DFT results

Calculations on Mg2BiH (space group Pnma) with r2SCAN meta-GGA yield a calculated band gap of 0.93 eV.
Calculations on KLi4Zn3F12 (space group No. 204) with HSE06 hybrid DFT yield a calculated band gap of 0.00 eV.
Calculations on CsSrDyCl6 (space group No. 149) with HSE06 hybrid DFT (remark: 4f levels left out) yield a calculated band gap of 6.99 eV.
Calculations on K6GeBr8 (space group No. 148) with HSE06 hybrid DFT yield a calculated band gap of 4.51 eV.
With HSE06 hybrid DFT, we obtain for Ag(OH)F (space group No. 19) a calculated band gap of 1.72 eV.
Calculations on Cs2KLuI6 (space group No. 225) with HSE06 hybrid DFT yield a calculated band gap of 4.55 eV.
Calculations on Na2CoV2O4F6·2H2O (space group P21/c) with r2SCAN+U yield a calculated band gap of 2.44 eV.
With r2SCAN+U, we obtain for Na3LaMn3O3(AsO4)3 (space group No. 176) a calculated band gap of 1.61 eV.
With r2SCAN meta-GGA, we obtain for NiAs-type CrSb (space group No. 194) a calculated band gap of 0.00 eV. In experiments on it, the band gap is 0 eV (metallic, no gap).
With HSE06 hybrid DFT, we obtain for Cs4SrH6 (space group No. 167) a calculated band gap of 3.99 eV.
With HSE06 hybrid DFT, we obtain for LiMnNpO6 (space group No. 102) a calculated band gap of 2.38 eV.
With r2SCAN meta-GGA, we obtain for La2Ni4InSi3 (space group No. 115) a calculated band gap of 0.00 eV.
Calculations on Mn2Ni5Al (space group No. 69) with r2SCAN meta-GGA yield a calculated band gap of 0.00 eV.
With r2SCAN meta-GGA, we obtain for Ca3Cu2Ga7 (space group No. 166) a calculated band gap of 0.00 eV.
Calculations on V3W4Mo4 (space group No. 12) with r2SCAN meta-GGA yield a calculated band gap of 0.00 eV.
With r2SCAN meta-GGA, we obtain for ScNb6Sn6 (space group No. 191) a calculated band gap of 0.00 eV.
Calculations on MgHg2Te3 (space group No. 9) with GW (G0W0 from r2SCAN) yield a calculated band gap of 1.21 eV.
With HSE06 hybrid DFT, we obtain for CaMgP2O7 (space group P-1) a calculated band gap of 7.22 eV.
With HSE06 hybrid DFT, we obtain for NaOs2Br8 (space group No. 2) a calculated band gap of 0.89 eV.
Calculations on Rh6In2C (space group No. 123) with HSE06 hybrid DFT yield a calculated band gap of 0.00 eV.
With HSE06 hybrid DFT, we obtain for Zr3VSe8 (space group No. 12) a calculated band gap of 0.00 eV.
With HSE06 hybrid DFT, we obtain for AgIn2Po3I (space group No. 8) a calculated band gap of 0.58 eV.
With HSE06 hybrid DFT, we obtain for RbBe2VF8 (space group No. 148) a calculated band gap of 3.82 eV.
Calculations on CsGdO2 (space group No. 166) with HSE06 hybrid DFT yield a calculated band gap of 3.95 eV.
With r2SCAN meta-GGA, we obtain for YGaGe2 (space group No. 123) a calculated band gap of 0.00 eV.
With HSE06 hybrid DFT, we obtain for Y6P2SeS3 (space group No. 12) a calculated band gap of 0.00 eV.
With HSE06 hybrid DFT, we obtain for C17H17NO4Zn (space group No. 5) a calculated band gap of 5.15 eV.
With HSE06 hybrid DFT, we obtain for K3HgO (space group P21/m) a calculated band gap of 0.00 eV.
With HSE06 hybrid DFT, we obtain for C15H8F3NO2 (space group No. 9) a calculated band gap of 3.88 eV.
With HSE06 hybrid DFT, we obtain for Au3P11 (space group No. 8) a calculated band gap of 1.08 eV.
With HSE06 hybrid DFT, we obtain for K3CuF7 (space group P4/mbm) a calculated band gap of 0.65 eV.
Calculations on Ra2CaAmO6 (space group P21/c) with r2SCAN meta-GGA yield a calculated band gap of 0.58 eV.